{"formula": "InBN₂", "sg": "No. 160", "case": "at 10 GPa", "xc": "DFT-PBEsol", "V/N [Å³/atom]": 9.8}
{"formula": "CoAgCu₆", "sg": "No. 123", "case": "-2% biaxial strain in the (001) plane", "xc": "DFT-PBE", "V/N [Å³/atom]": 12.4}
{"formula": "LuAlP₂", "sg": "No. 156", "xc": "DFT-PBE", "V/N [Å³/atom]": 25.0}
{"formula": "ScInN2", "sg": "R-3m", "xc": "DFT (r2SCAN)", "V/N [Å³/atom]": 12.0}
{"formula": "ordered Zr₀.₂₅Ti₀.₇₅O₂", "sg": "No. 21", "case": "+0.8% biaxial strain in the (010) plane", "xc": "PET-MAD-S 1.6+D3(BJ) (machine-learned potential)", "V/N [Å³/atom]": 12.1}
{"formula": "perovskite KMgF3", "sg": "Pm-3m", "xc": "LAK", "V/N [Å³/atom]": 12.4, "experiment": "volume 12.70 Å³/atom (diffraction)"}
{"formula": "TaCu", "sg": "No. 221", "xc": "PET-OMat-S (machine-learned potential)", "V/N [Å³/atom]": 15.1}
{"formula": "SrHg₂PAs", "sg": "No. 99", "xc": "DFT (r2SCAN)", "V/N [Å³/atom]": 28.2}
{"formula": "Hf₃SnO₈", "sg": "No. 38", "case": "+1.2% biaxial strain in the (001) plane", "xc": "PET-MAD-S 1.6+D3(BJ) (machine-learned potential)", "V/N [Å³/atom]": 11.3}
{"formula": "Cs₂PbZnBr₆", "sg": "No. 25", "case": "at 1 GPa", "xc": "BLYP+D3", "V/N [Å³/atom]": 37.1}
{"formula": "TaNbP₂O₁₀", "sg": "No. 6", "xc": "DFT (r2SCAN)", "V/N [Å³/atom]": 12.8}
{"formula": "Rb₄EuCl₆", "sg": "No. 167", "xc": "PBE+U", "V/N [Å³/atom]": 35.7}
{"formula": "GaAl4PAs4", "sg": "R3m", "case": "+1% biaxial strain in the (0001) plane", "xc": "GFN1-xTB (tight binding)", "V/N [Å³/atom]": 22.3}
{"formula": "In₅PAs₂Sb₂", "sg": "No. 160", "case": "at 0.5 GPa", "xc": "PBE+D3(BJ)", "V/N [Å³/atom]": 30.5}
{"formula": "PdNiGe₂", "sg": "No. 31", "case": "-3.6% biaxial strain in the (001) plane", "xc": "PET-OMat-S (machine-learned potential)", "V/N [Å³/atom]": 14.9}
{"formula": "NaLiMn₃O₆", "sg": "No. 5", "case": "+3% uniaxial strain along [100]", "xc": "CHGNet 0.3.0 (machine-learned potential)", "V/N [Å³/atom]": 11.4}
{"formula": "ScInAl2N4", "sg": "Ama2", "xc": "PET-OMat-S (machine-learned potential)", "V/N [Å³/atom]": 12.9}
{"formula": "WTiSe₂Te₂", "sg": "No. 187", "xc": "rev-vdW-DF2", "V/N [Å³/atom]": 23.4}
{"formula": "ZnHgTe2", "sg": "R3m", "case": "-2% biaxial strain in the (0001) plane", "xc": "r²SCAN+SOC", "V/N [Å³/atom]": 30.9}
{"formula": "Co₂AgCu", "sg": "No. 10", "case": "+2.25% biaxial strain in the (001) plane", "xc": "DFT-PBEsol", "V/N [Å³/atom]": 12.7}
{"formula": "In3BAs4", "sg": "Pm", "xc": "PET-OMat-S (machine-learned potential)", "V/N [Å³/atom]": 25.1}
{"formula": "SnSi₅Ge₆", "sg": "No. 156", "case": "-3% biaxial strain in the (0001) plane", "xc": "PET-OMat-S (machine-learned potential)", "V/N [Å³/atom]": 22.0}
{"formula": "CuIn₂SnO₆", "sg": "No. 187", "case": "at 5 GPa", "xc": "DFT (r2SCAN)", "V/N [Å³/atom]": 12.2}
{"formula": "In₅Al₂P₂As₅", "sg": "No. 160", "case": "+2% uniaxial strain along [0001]", "xc": "GFN1-xTB (tight binding)", "V/N [Å³/atom]": 25.6}
{"formula": "AlGa3N4", "sg": "P3m1", "xc": "GFN1-xTB (tight binding)", "V/N [Å³/atom]": 12.8}
{"formula": "FePtNi₂", "sg": "No. 156", "xc": "MACE-MPA-0 (machine-learned potential)", "V/N [Å³/atom]": 12.8}
{"formula": "GaAl₂P₃", "sg": "No. 156", "case": "-1.6% biaxial strain in the (0001) plane", "xc": "PET-OMat-S+D3(BJ) (machine-learned potential)", "V/N [Å³/atom]": 19.8}
{"formula": "IrRu₃", "sg": "No. 65", "case": "at 4 GPa", "xc": "DFT (r2SCAN)", "V/N [Å³/atom]": 14.2}
{"formula": "HfWSi", "sg": "F-43m", "xc": "DFT (r2SCAN)", "V/N [Å³/atom]": 19.4}
{"formula": "GaBSb₂", "sg": "No. 160", "xc": "DFT-PBEsol", "V/N [Å³/atom]": 22.9}
{"formula": "Y₃Si₆N₁₁", "sg": "No. 100", "case": "at 6 GPa", "xc": "GFN1-xTB (tight binding)", "V/N [Å³/atom]": 11.9}
{"formula": "HfTaN₂", "sg": "No. 187", "xc": "DFT (r2SCAN)", "V/N [Å³/atom]": 11.0}